Simulation summary

[BKS (force field)] silicon(IV) oxide (SiO2) (#5), biaxially strained by +1.5% in the (001) plane: cell volume per atom = 17.9 A^3/atom; vs measured: unstrained SiO2 (P3121): volume 12.58 Å³/atom (diffraction)